Simulation summary

- hcp scandium, P = 6 GPa: DFT-LDA average volume per atom 20.7 A^3/atom [measured: Sc (P63/mmc) at ambient pressure: volume 24.81 Å³/atom (diffraction)]